Simulation summary

Lu4Co2NiZn in R-3m by PBEsol -> volume 17.4 Å³ per atom
C2H6N4Se2 in P2_1/c, #14, at 1.5 GPa by r²SCAN+D3(BJ) -> volume 10.5 Å³ per atom
AgSmS2 in R-3m, #166 by SCAN+rVV10 -> volume 21.4 Å³ per atom
AgPd5AlGa in I4mm, #107 by PBEsol -> volume 14.5 Å³ per atom
NbWCN in Pm, -1% biaxial strain in the (001) plane by r2SCAN -> volume 12.7 Å³ per atom
MgCdZn2S4 in I-42m, #121, +1.5% biaxial strain in the (001) plane by PBEsol -> volume 21.5 Å³ per atom
MnInF6 in R-3m, #166 by HSE06 -> volume 12.3 Å³ per atom
Sr2CaMgCu4Sb4 in C2/m, #12, +0.5% biaxial strain in the (001) plane by PBEsol -> volume 23.0 Å³ per atom
Sr3MoO6 in P21/c by PBEsol -> volume 14.4 Å³ per atom
Mn2CuCoSe4 in P-42m, #111 by MACE-MPA-0 (machine-learned potential) -> volume 22.9 Å³ per atom
Ta2O5 in Cmmm, #65, started as Cmmm by TPSS -> volume 14.1 Å³ per atom [expt.: Ta2O5 (Pmmm): volume = 12.73 Å³/atom (diffraction)]
LaAgTiO4 in P4/nmm, at 6 GPa by r2SCAN -> volume 12.8 Å³ per atom [expt.: LaAgTiO4 (P4/nmm) at ambient pressure: volume = 13.31 Å³/atom (diffraction)]
NiSeTe in P2_13, #198, at 2.5 GPa by SOGGA -> volume 17.9 Å³ per atom
Ga7PAs4Sb2 in R3m, #160 by PBEsol -> volume 23.9 Å³ per atom
MnGeN2 in P6_3/mmc, #194 by HISS -> volume 10.5 Å³ per atom
O3-NaCoO2 in R-3m, #166 by WC -> volume 9.4 Å³ per atom